Calculated properties

According to r²SCAN+rVV10, LaZnSi (space group P-6m2) (+1% biaxial strain in the (0001) plane) has a mean atomic volume of 22.7 Å³/atom.

According to AM05, Ta2Nb2V2AsP5 (space group Cm) (remark: doubtful: it includes the strain energy of another functional's geometry) has an excess enthalpy over a mechanical mixture of Cm Ta₂Nb₄AsP₅ and Cm Ta₂V₄AsP₅ of 14.58 meV per atom.

At the PET-MAD-S 1.6 (machine-learned potential) level, Sn (space group I4/mmm, #139) shows a mean atomic volume of 37.5 Å³/atom. Measurements on Sn (I41/amd) find a volume of 27.05 Å³/atom (diffraction).

At the DFT-r2SCAN level, In₃Au₆Nb₂Ta (space group Cmmm, #65) shows a heat of formation of -0.13 eV/atom.

At the PET-OMat-S (machine-learned potential) level, ordered Ga₀.₂Al₀.₈N (space group Immm, #71) shows a min. optical phonon freq. at Γ (imag. as negative) of 149.3 cm⁻¹, an average lattice thermal conductivity at room temperature of 21.26 W m⁻¹ K⁻¹ and an isotopically pure lattice thermal conductivity κ_pure at room temperature, averaged over x, y and z of 21.36 W m⁻¹ K⁻¹.

At the rVV10 level, VHfSe₄ (space group P2/m, #10) shows an average DOS within approximately ±0.2 eV of the Fermi level of 0.492 states/eV per atom, a degree of spin polarisation around E_F of 74.46 %, an isotropic shear modulus μ (Hill approximation) of 22.55 GPa, a Hill-averaged Young's modulus of 56.72 GPa, a largest on-site spin moment of 1.286 Bohr magnetons and a Poisson's ratio (Hill) of 0.258.

At the DFT-r2SCAN level, Al₃Ru₃W₂ (space group P6̄m2, #187) (on the lattice of W2Ru3Ir3) shows an avg. NN distance r_NN of 2.695 Å and an average nearest-neighbor distance at the 12-coordinate Al site of 2.721 Å.

According to DFT-PBEsol, TiCu₄Te₄ (space group I4̄2m, #121) (+1.5% uniaxial strain along [110], other dimensions held) has an energy relative to the unstrained structure of 1.685 meV per atom and a uniaxial tensile stress (negative in compression) of 1.550 GPa.

According to PBEsol+SOC, CoRhFeSi (space group F4̄3m, #216) has an average DOS within approximately ±0.2 eV of the Fermi level of 1.384 states/eV per atom, a largest on-site spin moment of 2.850 Bohr magnetons and a maximum absolute site-resolved orbital moment m_orb of 0.083 Bohr magnetons.

At the r²SCAN+D3(BJ) level, MoWSnS₆ (space group Cm, #8) (-1% uniaxial strain along [010]) shows an energy relative to the unstrained structure of 1.238 meV per atom and a uniaxial tensile stress (negative in compression) of -2.031 GPa.

At the AM05 level, ZnAl₅V₂ (space group Cmmm, #65) shows an average DOS within approximately ±0.4 eV of the Fermi level of 0.468 states/eV per atom.

According to PET-OMat-S (machine-learned potential), Zn3SnTe4 (space group I-42m) (remark: doubtful: the cell is unstable against strain in DFT) has an elastic tensor component C11 of 47.90 GPa, an elastic tensor component C12 of 32.45 GPa, an elastic tensor component C13 of 30.99 GPa, an elastic tensor component C33 of 46.41 GPa and an elastic tensor component C44 of -5.97 GPa.